Simulation summary

compound	space group	system	functional	volume [Å³ per atom]	experiment
Pd3IrGeSi3	R3	-	r²SCAN	14	-
SrCu2F6	#162	-	r²SCAN	14	-
LiRhS2	P-3m1	-	PET-MAD-S 1.6 (machine-learned potential)	16	-
K3InBr4	I4/mmm	+1.2% biaxial strain in the (001) plane	r²SCAN	37	-
RbScGeCl6	#149	under biaxial strain of -0.75% in the (10-10) plane	MACE-MPA-0 (machine-learned potential)	33	-
AlGaN2	P-4m2	3 + 3 superlattice	r²SCAN	11	-
Sn6STe5	#164	-	r²SCAN	31	-
Al5Si	Cmmm	-	PET-MAD-S 1.6 (machine-learned potential)	16	-
MgCd2ZnSe4	R3m	-	WC	27	-
PdGaO2	R-3m	-	HSE	11	-
RaCd2Sb2	#164	-	LDA+SOC	32	-
Pt5Al	#123	-	DFT-LDA	15	-
MgSnPAs	Cc	-	GGA-PBEsol	26	-
ScHfRuPt	F-43m	-	SOGGA	17	-
Al4P3Bi	#160	-	r²SCAN	23	-
sodium tellurate	#139	-	SevenNet-l3i5 (machine-learned potential)	14	Na2TeO4 (Pbcn): volume 13.22 Å³/atom (diffraction)